First-principles data

rhombohedral Ca2Na5 (#166) by r²SCAN => V/N 40.2 A^3/atom
BaBAsO5 (P3121) by r²SCAN => V/N 13.8 A^3/atom [lab value: BaBAsO5 (P31): volume 13.54 Å³/atom (diffraction)]
tetragonal Fe5Ni4 (#139) by r²SCAN => V/N 11.3 A^3/atom
Cs2Al2As2O7 (Imm2) by r2SCAN+rVV10 => V/N 18.5 A^3/atom
Ga2AsSe (P4/mmm) by r²SCAN => V/N 19.5 A^3/atom
Ba3B2N4 (P212121) by r²SCAN => V/N 19.4 A^3/atom [lab value: volume 19.25 Å³/atom (diffraction)]
monoclinic AsFeTe (#14) by r²SCAN => V/N 17.9 A^3/atom
tetragonal GaPd8Sn2 (#123) by r²SCAN => V/N 16.1 A^3/atom